| Crystal | Space group | Case | Functional | Remark | Result | expt. |
|---|---|---|---|---|---|---|
| Sn₂SSe | R3̄m, #166 | - | PET-MAD-S 1.6 (machine-learned potential) | - | C44 40.28 GPa; VRH Poisson's ratio 0.281; polycrystalline longitudinal elastic wave velocity vl 3.982 km/s; aggregate shear-wave velocity VS 2.197 km/s; elastic Debye temperature θD 246.0 K | - |
| SnSi5Ge6 | Pm | - | GFN1-xTB (tight binding) | - | lowest q = 0 optical phonon frequency ν_opt (minus sign if imaginary) 37.29 1/cm | - |
| alpha-LiBO₂ | - | - | HSE06@PBE | - | calculated band gap 7.4 eV | optical gap 7.56 eV (vacuum-UV transmission cutoff) |
| BiGaO₂Te | I4mm, #107 | - | GGA-PBE | - | N(E) within ~0.2 eV of EF 0.212 states/eV per atom | - |
| NaAsSeTe | P3m1, #156 | - | GGA-PBEsol | - | average volume per atom 33 Å³/atom | - |
| InSbSe₂Te | - | 2D sheet, on the lattice of BiSbSe2Te | LDA | - | vacuum work function 5.8 eV | - |
| LiSbS2 | R3m | - | PET-MAD-S 1.6 (machine-learned potential) | - | lowest q = 0 optical phonon frequency ν_opt (minus sign if imaginary) 105.7 1/cm | - |
| La5Ni2Al3 | Cmcm | - | GGA-PBE | - | average volume per atom 26 Å³/atom | - |
| Ag2Cu3NiSn2 | Pm | - | GGA-PBE | - | ΔEf 0.0 eV per atom | - |
| Ru₄Rh | I4/mmm, #139 | - | r²SCAN+rVV10 | - | N(E) within ~0.2 eV of EF 1.034 states/eV per atom | - |
| LaBiAl2O6 | I-42m | - | LDA | - | calculated band gap 2.3 eV | - |
| InGaAlN₃ | P3m1, #156 | -2.25% biaxial strain in the (0001) plane | r²SCAN | - | calculated smallest valence-to-conduction band gap at the same k-point 1.046 eV | - |
| KLaTe₂ | R3̄m, #166 | - | PBEsol+D3 | - | calculated band gap 1.5 eV | - |
| TiPtS₄ | P2/m, #10 | - | PBE0 | - | calculated smallest valence-to-conduction band gap at the same k-point 1.706 eV | - |
| Cu₂Cr₂PAs | P4mm, #99 | - | revTPSS | - | N(E) within ~0.2 eV of EF 0.395 states/eV per atom; spin polarization P close to the Fermi level 0.86 %; max. atomic spin moment ms 2.674 Bohr magnetons | - |
| Gd₂AuBi₄ | P4̄m2, #115 | - | PW91 | - | total magnetic moment per atom 2.0 μB per atom | - |
| WC-type MoP | - | at 10 GPa | MS2 | - | N(E) within ~0.2 eV of EF 0.352 states/eV per atom; mean Fermi velocity ⟨vF⟩ 6.670 10⁵ m/s | - |
| Mg₂Tb₃Nd₅Ni₂ | F4̄3m, #216 | - | GGA-PBE | - | ΔEf -0.2 eV per atom | - |
| Sc₃InN₄ | Cmmm, #65 | - | r²SCAN+SOC | without LO-TO splitting | top zone-centre optical mode 632 1/cm | - |
| HfSiO₄ | P3̄m1, #164 | - | HSE06@PBE | - | calculated smallest valence-to-conduction band gap at the same k-point 5.441 eV | - |
| Cu₄ClI₃ | Cm, #8 | +5.4% shear strain between [001] and [010] | GFN1-xTB (tight binding) | - | harmonic mean of the directional hole effective masses 1.239 m0; ΔE vs. the undeformed cell 3.960 meV/atom; shear stress σs 0.854 GPa | - |
| ZrPdNi₂Si₄ | Pm, #6 | +1.5% biaxial strain in the (001) plane | GGA-PBEsol | - | N(E) within ~0.4 eV of EF 0.430 states/eV per atom; ΔE vs. the undeformed cell 2.335 meV/atom; average of the two in-plane principal stresses (tension taken as positive) 1.651 GPa | - |
| CaIn2Si2 | P4mm | -1% biaxial strain in the (001) plane | PET-MAD-S 1.6 (machine-learned potential) | - | average volume per atom 28 Å³/atom | - |
| NiAs-type CoAs | - | - | PW91 | - | N(E) within ~0.2 eV of EF 0.730 states/eV per atom | - |
| ZrTiCrC | P6̄m2, #187 | - | PET-OMat-S (machine-learned potential) | - | bulk elastic modulus 119 GPa | - |
| Si | Ia3̄, #206 | +3% biaxial strain in the (001) plane | GGA-PBE | - | crystal density 2.416 g/cm^3; mean distance to the closest neighbouring atom 2.353 angstrom; minimum distance from Si to its nearest neighbors 2.353 angstrom; longest center-to-vertex distance in the Si coordination polyhedron 2.453 angstrom; out-of-plane strain ε⊥ for the (001) orientation -1.402 % | Si (Si-III (gamma), cubic, Ia-3): density 2.559 g/cm³ (metastable, after pressure release) |
| NaLiV2Se4 | P2/m | - | GGA-PBEsol | - | ΔEf -0.9 eV per atom | - |
| TiSiO₄ | P6̄m2, #187 | - | r²SCAN | - | calculated smallest valence-to-conduction band gap at the same k-point 4.397 eV | - |
| CaMnFeP₂ | I4̄m2, #119 | on the lattice of CaMnFeAs2 | GGA-PBEsol | - | N(E) within ~0.2 eV of EF 0.887 states/eV per atom; spin polarization P close to the Fermi level -47.11 %; max. atomic spin moment ms 1.045 Bohr magnetons | - |
| Ge2SSe | P21/m | +1.5% shear strain between [100] and [010] | LDA | - | calculated smallest valence-to-conduction band gap at the same k-point 0.920 eV | unstrained Ge2SSe (alloy, Pnma): smallest direct gap 1.38 eV (polarised absorption and photoreflectance) |
| wurtzite ZnTe | P6₃mc, #186 | +1.5% biaxial strain in the (0001) plane | GGA-PBEsol | - | ΔE vs. the undeformed cell 3.898 meV/atom; average of the two in-plane principal stresses (tension taken as positive) 1.516 GPa | - |
| CoNi₂GeSi₂ | Pm, #6 | +3% biaxial strain in the (001) plane, other dimensions held | PET-OMat-S (machine-learned potential) | - | ΔE vs. the undeformed cell 23.88 meV/atom; average of the two in-plane principal stresses (tension taken as positive) 9.800 GPa | - |